Simulation summary

| formula | symmetry | case | theory | atomic volume [Å³ per atom] | observed |
|---|---|---|---|---|---|
| monoclinic O5SnW | C2 | +1% [010] uniaxial strain | DFT-PBEsol | 12.0 | - |
| triclinic C3Se8 | P-1 | pressurized to 0.5 GPa | rev-vdW-DF2 | 22.5 | - |
| monoclinic CaNb2S6 | C2/m | -1% [100] uniaxial strain | hybrid DFT (HSE06) | 24.3 | - |
| rhombohedral Ag6PSbSe6 | R3 | - | DFT-PBEsol | 23.1 | - |
| NiAs-type IrSn | P63/mmc | +1.5% biaxial strain parallel to (11-20) | BEEF-vdW | 20.4 | unstrained IrSn (P63/mmc): volume 19.05 Å³/atom (diffraction) |
| hexagonal PoZr | P63/mmc | +0.5% [1-100] uniaxial strain | PET-MAD-S 1.6 (machine-learned potential) | 25.9 | unstrained PoZr (P63/mmc): volume 24.30 Å³/atom (diffraction) |
| D022 Pt3V | - | -1.2% biaxial strain parallel to (001) | SevenNet-0 (machine-learned potential) | 14.9 | unstrained Pt3V (I4/mmm): volume 14.36 Å³/atom (diffraction) |
| orthorhombic AlInS2Se | Cmc21 | - | MACE-MPA-0+D3(BJ) (machine-learned potential) | 22.8 | - |
| cubic InNTi3 | Pm-3m | - | PET-OMat-S (machine-learned potential) | 14.9 | - |
| Ga4Al3P3Sb4 | R3m | - | SevenNet-0 (machine-learned potential) | 25.8 | - |
| triclinic InLi7 | P-1 | - | DFT (LDA) | 17.7 | - |
| NiAs-type niobium monosulfide | - | - | vdW-DF3-opt1 | 15.4 | volume 15.42 Å³/atom (diffraction) |
| trigonal BeCd5Te6 | P3m1 | -1.2% biaxial strain parallel to (11-20) | DFT-PBEsol | 31.5 | - |
| hexagonal EuGaNi2 | P63/mmc | - | HISS | 18.7 | - |
| cubic NpS (neptunium monosulfide) | Pm-3m | - | hybrid DFT (HSE06) | 20.5 | - |
| wurtzite zinc polonide | - | - | DFT (r2SCAN) | 31.7 | ZnPo (F-43m): volume 31.39 Å³/atom (diffraction) |
| cubic BiKN2 | Fd-3m | - | DFT (LDA) | 28.3 | - |
| orthorhombic CoGe2NiTi2 | Pmc21 | - | PET-OMat-S (machine-learned potential) | 13.9 | - |
| Lu2TeS | P63/mmc | - | PET-OMat-S (machine-learned potential) | 23.1 | - |
| hexagonal AlIrU | P-62m | - | SevenNet-l3i5 (machine-learned potential) | 18.9 | - |
| orthorhombic In5P2Sb3 | Imm2 | - | DFT (r2SCAN) | 31.1 | - |
| zincblende magnesium selenide | - | - | DFT-PBEsol | 26.2 | - |
| rhombohedral Cl3RbSr | R-3 | - | PET-OMat-S (machine-learned potential) | 37.5 | - |
| Sr2LiAuIn4 | Amm2 | - | hybrid DFT (HSE06) | 26.2 | - |